MnGa2Se4 [I-42m]
functional: r2SCAN
largest spin moment on one atom: 4.250 μB
expt.: MnGa2Se4 (I-4): ordered moment = 4.8 μB (for Mn, neutron powder diffraction at 4.2 and 3 K)

RbPbCl3 [Pm-3m], at 2 GPa
functional: HSE06@PBE
calculated smallest direct gap: 1.768 eV

PtGe2 [Pnnm]
functional: PBE
density of states within about 0.2 eV of the Fermi level: 0.372 states/eV per atom

La4Mn3RuSi4 [Pmm2]
functional: MACE-MPA-0 (machine-learned potential)
bulk modulus: 50 GPa

beta-GaAlO3 [C2/m]
functional: HSE06@PBE
calculated smallest direct gap: 5.059 eV
expt.: GaAlO3 (alloy, R-3c): band gap = 6.45 eV (film, XPS energy-loss onset)

GeC3O8 [C2], +3% uniaxial strain along [100]
functional: HSEsol
calculated band gap: 6.42 eV

Y2Al3N5 [Immm]
functional: PBE
calculated band gap: 1.17 eV

MgSiNSb [P3m1], +2% uniaxial strain along [0001]
functional: revPBE
remark: without LO-TO splitting
top optical phonon: 810 cm-1